Simulation summary

When the (101) surface of Mn3IrAl (P212121) is calculated with r²SCAN, the surface formation energy is 1.90 J/m². We ran r²SCAN on Sn₇Ge₃ (#139) and found that its volume is 25.7 Å^3/atom. We ran PBEsol+DMFT at 600 K with a fixed double counting, paramagnetic on C14 TiMn₂ (double counting: fixed, bands: pbesol, kelvin: 600) and found that its PM-state E_gap (DMFT) is 0.0 eV, its m*/m_band (DMFT) is 1.94, its γ per formula unit (DMFT) is 25.3 mJ/(mol K²), its largest screened local moment along one axis from paramagnetic DMFT is 1.02 Bohr magnetons and its largest DMFT instantaneous on-site magnetic moment (z component) is 2.34 Bohr magnetons. We ran r²SCAN+rVV10 on SO (#1) and found that its density ρ is 2.00 g/cc, its energy above the convex hull of competing phases is 11 meV/atom and its cohesive energy is 3.75 eV/atom. We ran r²SCAN+U on La2CoIrO6 (P21/c) and found that its shear elastic modulus is 43 GPa and its Young modulus is 120 GPa. When Ti6Fe24AlSi17 (Immm) is calculated with r²SCAN, harmonic, the lowest zone-centre optical mode frequency calculated with r2SCAN (negative if imaginary) is 154 cm⁻¹, the r2SCAN maximum zone-center phonon frequency without the nonanalytic correction is 490 cm⁻¹, the lowest phonon frequency at cell-doubling wave vectors from r2SCAN (negative values denote imaginary modes) is 84 cm⁻¹, the softest unstable phonon frequency calculated with the r2SCAN functional (negative, or 0 if there is none) is 0 cm⁻¹, the highest phonon frequency calculated with r2SCAN is 505 cm⁻¹ and the average phonon frequency (r2SCAN) is 308 cm⁻¹. We ran r²SCAN+rVV10 on SnRu₂Se₄ (#227) and found that its density ρ is 6.84 g/cc, its energy above the convex hull of competing phases is 214 meV/atom, its cohesive energy is 4.24 eV/atom and its D(E_F) is 0.43 per eV per atom. When MnFeSi₂(111) (#4) is calculated with r²SCAN, the surface formation energy is 2.02 J/m². We ran r²SCAN+rVV10 on Si2O3NH (P31) and found that its density ρ is 2.55 g/cc, its energy above the convex hull of competing phases is 3 meV/atom and its cohesive energy is 5.87 eV/atom. When LuScO3 (P63cm) is calculated with r²SCAN, the net spin moment is 0.00 μ_B/atom. When CaLa₃Mg₅ (#164) is calculated with r²SCAN, the E_form is -0.12 eV/atom. We ran r²SCAN on Tl₃Lu₂CuCd₃Zn₃Mn₂S₁₃ (#8) and found that its largest atom-resolved magnetic moment is 4.16 Bohr magnetons, its volume magnetization μ_0M is 0.00 T and its energy change from FM to the most stable non-FM ordering is -104 meV per magnetic atom. When ZrAg₄As₃ (#8) is calculated with r²SCAN+rVV10, the density ρ is 8.27 g/cc, the energy above the convex hull of competing phases is 45 meV/atom, the cohesive energy is 3.81 eV/atom and the D(E_F) is 0.20 per eV per atom. When Cu₅Si₂ (#185) is calculated with r²SCAN, the E_form is -0.02 eV/atom. When AlCrO₄F (#85) is calculated with r²SCAN+rVV10, the volume is 10.7 Å^3/atom. We ran r²SCAN on LiCaSeI (#186) and found that its density ρ is 3.61 g/cc, its energy above the convex hull of competing phases is 69 meV/atom and its cohesive energy is 3.65 eV/atom. When CsFeSe₂ (#15) is calculated with r²SCAN+rVV10, the volume is 30.9 Å^3/atom. When Zn2N (P-3) is calculated with r²SCAN, the net spin moment is 0.00 μ_B/atom. When La₂Mg₂Te₅ (#36) is calculated with r²SCAN, the net spin moment is 0.00 μ_B/atom. We ran r²SCAN on Cu₅AlO₄ (#52) and found that its E_form is -1.08 eV/atom. When PtMoS₄ (#6) is calculated with r²SCAN+rVV10, the volume is 19.1 Å^3/atom. We ran r²SCAN on In₄Pa₂O₁₁ (#3) and found that its volume is 13.1 Å^3/atom. When ZrTiMn₂(100) (#225) is calculated with r²SCAN, the surface formation energy is 1.53 J/m². Measurements on AgF (Fm-3m) find a volume of 14.89 Å³/atom (diffraction). We ran r²SCAN on NaCl-type AgF and found that its volume is 14.9 Å^3/atom. We ran r²SCAN+rVV10 on MgGe₂Se₅ (#9) and found that its volume is 27.7 Å^3/atom. When InGa2AlO6 (P21/m) is calculated with r²SCAN, the volume is 11.1 Å^3/atom. We ran r²SCAN on BaMnAs (#129) and found that its net spin moment is 0.00 μ_B/atom. We ran r²SCAN+rVV10 on Sc2Ge2Te5 (P21/m) and found that its net spin moment is 0.00 μ_B/atom. When NaBaP (P63/mmc) is calculated with HSEsol, the E_form is -0.84 eV/atom. We ran r²SCAN+U on NaMnMoO5 (Cm) and found that its shear elastic modulus is 25 GPa and its Young modulus is 66 GPa. We ran r²SCAN+rVV10 on CuFe₂GeC₂O₄F₁₂ (#15) and found that its E_form is -2.16 eV/atom. When RhOF (#31) is calculated with r²SCAN, the volume is 11.1 Å^3/atom.